We ran HSE06 hybrid DFT on orthorhombic Nb2TaC2 (space group Immm, no. 71) and found that its computed band gap is 0.0 eV. When cubic PdFe4Ta (space group F-43m, no. 216) is calculated with HISS, the computed band gap is 0.0 eV. We ran GW (G0W0@r2SCAN) on Cs2TlVSe4 (space group I-42m) and found that its computed band gap is 3.1 eV. We ran GW (G0W0@HSE06) on rhombohedral CdPbNa2Cl6 (space group R3, no. 146) (uniaxial [1-100] strain of +1.5%) and found that its computed band gap is 5.9 eV. We ran M06-2X on monoclinic ordered Mg0.5Hg0.25Zn0.25Te0.75S0.25 (space group Cm, no. 8) and found that its computed band gap is 4.1 eV. We ran r2SCAN+D3(BJ) on SO2 (space group Aea2) (at 3 GPa) and found that its computed band gap is 2.4 eV. We ran r2SCAN meta-GGA on hexagonal IrLu (space group P63/mmc, no. 194) (uniaxial [0001] strain of -2.4%) and found that its computed band gap is 0.0 eV. We ran GGA-PBEsol on monoclinic CdRuBaH6 (space group Cm, no. 8) and found that its computed band gap is 0.8 eV. When Li5NI2 (space group Immm) is calculated with HSE06 hybrid DFT, the computed band gap is 3.5 eV. When M-yttrium tantalate is calculated with DSH, the computed band gap is 6.9 eV. When YTaO4 (C2/c) is measured, the optical gap is 5.0 eV (single crystal, absorption edge from Tauc plots of polarized transmittance). When hexagonal ZrCaB4 (space group P6/mmm, no. 191) is calculated with HSE06 hybrid DFT, the computed band gap is 0.0 eV. When orthorhombic ZnPtTi (space group Cmcm, no. 63) (lattice fixed to that of HfPtZn) is calculated with vdW-DF2, the computed band gap is 0.0 eV. When triclinic ordered Si0.25Ge0.75SSe (space group P1, no. 1) is calculated with HSE06 hybrid DFT, the computed band gap is 3.1 eV. We ran r2SCAN+rVV10 on tetragonal NiLa2C2 (space group I4/mmm, no. 139) and found that its computed band gap is 0.0 eV. When monoclinic strontium indate (space group C2, no. 5) is calculated with HSE06 hybrid DFT, the computed band gap is 2.7 eV. When SrIn2O4 (orthorhombic, Pnma) is measured, the band gap is 3.67 eV (powder, diffuse reflectance). We ran HSE12 on orthorhombic HfSi2GeSe8 (space group Cmm2, no. 35) and found that its computed band gap is 0.0 eV. We ran HSEsol on Ti (space group P6/mmm) and found that its computed band gap is 0.0 eV. When Ti (P63/mmc) is measured, the band gap is 0 eV (a metal, no gap). When cubic RhKCs2H6 (space group Fm-3m, no. 225) is calculated with PBEsol+DMFT, the computed band gap is 2.8 eV. We ran r2SCAN meta-GGA on tetragonal Cd2Au2La (space group I4/mmm, no. 139) and found that its computed band gap is 0.0 eV. When trigonal GaLi2O2F (space group P-3m1, no. 164) (lattice fixed to that of Li2AlO2F) is calculated with DSH, the computed band gap is 9.1 eV. When monoclinic Ga2AlCd3Sb3Te3 (space group Cm, no. 8) is calculated with HSE06 hybrid DFT, the computed band gap is 0.9 eV. We ran HSEsol on monoclinic ordered AgInSe0.5Te1.5 (space group C2, no. 5) and found that its computed band gap is 0.9 eV. When orthorhombic ordered Ga0.8Al0.2As0.4Sb0.6 (space group Imm2, no. 44) is calculated with GW (G0W0@r2SCAN), the computed band gap is 1.0 eV. We ran B3PW91 on monoclinic ordered Sc0.25In0.25Ga0.5N (space group C2/m, no. 12) (lattice fixed to that of ScInAl2N4) and found that its computed band gap is 3.3 eV.